First-principles data

r2SCAN meta-GGA gives Ba2NbVS6 (C2/m, no. 12) a Neel temperature of 79 K, a mean field temperature of 215 K, a Curie Weiss temperature of -224 K, a magnon bandwidth of 69 meV, a fastest magnon speed of 45 km/s and a slowest magnon speed of 13 km/s.

r2SCAN meta-GGA predicts that LiGdNiSn (F-43m) has a Neel temperature of 18 K, a mean field temperature of 29 K, a Curie Weiss temperature of -67 K, a magnon bandwidth of 3.9 meV, a fastest magnon speed of 2.2 km/s and a slowest magnon speed of 1.1 km/s.

r2SCAN+U predicts that CuV2Te2O10 (P-1, no. 2) has a Neel temperature of 12 K, a mean field temperature of 19 K, a Curie Weiss temperature of -18 K, a magnon bandwidth of 10 meV, a fastest magnon speed of 7.2 km/s and a slowest magnon speed of 1.7 km/s.

r2SCAN+U+rVV10 gives MoF4 (P1, no. 1) a Neel temperature of 26 K, a mean field temperature of 52 K, a Curie Weiss temperature of -27 K, a magnon bandwidth of 15 meV, a fastest magnon speed of 4.5 km/s and a slowest magnon speed of 0.88 km/s.

r2SCAN+U gives LiCo(PO4)F (P-1, no. 2) a Neel temperature of 84 K, a mean field temperature of 140 K, a Curie Weiss temperature of -158 K, a magnon bandwidth of 20 meV, a fastest magnon speed of 9.2 km/s and a slowest magnon speed of 2.7 km/s.

r2SCAN+U gives CuMoO4 (P-1) a Neel temperature of 20 K, a mean field temperature of 36 K, a Curie Weiss temperature of -26 K, a magnon bandwidth of 20 meV, a fastest magnon speed of 9.2 km/s and a slowest magnon speed of 2.9 km/s.

r2SCAN+U+rVV10 predicts that VOCl (Pmmn, no. 59) has a Neel temperature of 33 K, a mean field temperature of 83 K, a Curie Weiss temperature of -29 K, a magnon bandwidth of 27 meV and a fastest magnon speed of 11 km/s. In the lab, it shows a Néel temperature of 79 K (roughly, by magnetic susceptibility and specific heat, on a single crystal).

r2SCAN meta-GGA gives CuMgO2 (Cmme, no. 67) a Neel temperature of 289 K, a mean field temperature of 435 K, a Curie Weiss temperature of -202 K, a magnon bandwidth of 404 meV, a fastest magnon speed of 170 km/s and a slowest magnon speed of 47 km/s.